Task: estimate the MS2 result for metallic rhodium (Fm3̄m, #225) (at 10 GPa).
Answer: density of states within about 0.2 eV of the Fermi level 1.129 states/eV per atom and mean Fermi velocity 6.673 10⁵ m/s

Q: What does HSE06 give for ZrTiO4 (Cmmm) (+2% biaxial strain in the (001) plane)?
A: The calculated smallest direct gap is 3.745 eV.
As measured, unstrained ZrTiO4 (alloy, Pbcn) has a band gap of 3.65 eV (diffuse reflectance at room temperature).